Computed values

At the HSE06 level, cubic Ca3AuN in #221 (-2.4% [001] uniaxial strain) (remark: without LO-TO splitting) shows a highest zone-center phonon frequency of 388 cm⁻¹.
At the PBEsol level, rhombohedral AuInSe2 in #166 (remark: without LO-TO splitting) shows a highest zone-center phonon frequency of 256 cm⁻¹.
At the r2SCAN level, Cu2ZnPbSe4 in I-42m (remark: without LO-TO splitting) shows a highest zone-center phonon frequency of 219 cm⁻¹.
According to PBEsol, MgRuGa in Cmcm (remark: without LO-TO splitting) has a highest zone-center phonon frequency of 353 cm⁻¹.
At the PBEsol level, tetragonal AuIn2SbTe2 in #119 (remark: without LO-TO splitting) shows a highest zone-center phonon frequency of 174 cm⁻¹.
At the AM05 level, rutile GeO2 in #136 (sheared by +3.6% between the [001] and [100] axes) (remark: without LO-TO splitting) shows a highest zone-center phonon frequency of 810 cm⁻¹. In experiments on unstrained GeO2 (rutile, P42/mnm), the highest zone-centre phonon is 870 cm⁻¹ (single crystal, nonpolarized backscattering Raman).
At the revPBE0 level, monoclinic CdZn3S3Te in #8 (-1.5% [100] uniaxial strain) (remark: without LO-TO splitting) shows a highest zone-center phonon frequency of 300 cm⁻¹.
According to PET-OMAD-S (machine-learned potential), A15 Ti3Pt ((111) biaxial strain, ε = +1%) (remark: without LO-TO splitting) has a highest zone-center phonon frequency of 308 cm⁻¹.
According to r2SCAN, rhombohedral Ga2Al2P3Sb in #160 (remark: without LO-TO splitting) has a highest zone-center phonon frequency of 448 cm⁻¹.
At the SevenNet-l3i5 (machine-learned potential) level, ZnGeIn4O8 in R3m (remark: without LO-TO splitting) shows a highest zone-center phonon frequency of 529 cm⁻¹.
According to HISS, trigonal GeSiCSn in #156 (remark: without LO-TO splitting) has a highest zone-center phonon frequency of 740 cm⁻¹.
At the HSE06 level, tetragonal MgIn8 in #139 (remark: without LO-TO splitting) shows a highest zone-center phonon frequency of 150 cm⁻¹.
According to r2SCAN, tetragonal CoSn2 in #140 (-3% [110] uniaxial strain) (remark: without LO-TO splitting) has a highest zone-center phonon frequency of 230 cm⁻¹.
At the r2SCAN level, tetragonal Ca8AgPd3 in #89 (remark: without LO-TO splitting) shows a highest zone-center phonon frequency of 205 cm⁻¹.
According to PBEsol, trigonal Ca3Cd2Cu2As4 in #164 ((11-20) biaxial strain, ε = -2.25%) (remark: without LO-TO splitting) has a highest zone-center phonon frequency of 242 cm⁻¹.
According to MACE-MPA-0 (machine-learned potential), tetragonal MoPtO4 in #109 (remark: without LO-TO splitting) has a highest zone-center phonon frequency of 574 cm⁻¹.